* alpha-titanium aluminum carbide 312: r2SCAN incompressibility 169 GPa; vs experiment: bulk modulus 165 GPa (295 K)
* Cu11Mn13O32 (C2/m): r2SCAN incompressibility 170 GPa
* Ta5Mn3 (P4/mmm): r2SCAN incompressibility 240 GPa
* Sc<sub>3</sub>Ni<sub>2</sub>Si<sub>3</sub> (Cmcm, No. 63): r2SCAN incompressibility 130 GPa
* Ti6AuGa5 (Immm): r2SCAN incompressibility 126 GPa
* CaGeTe<sub>2</sub> (P4/mmm, No. 123): r2SCAN+rVV10 incompressibility 48 GPa
* MgMnN<sub>2</sub> (Pnma, No. 62): r2SCAN incompressibility 156 GPa
* Ti<sub>3</sub>MoC<sub>4</sub> (R-3m, No. 166): r2SCAN incompressibility 286 GPa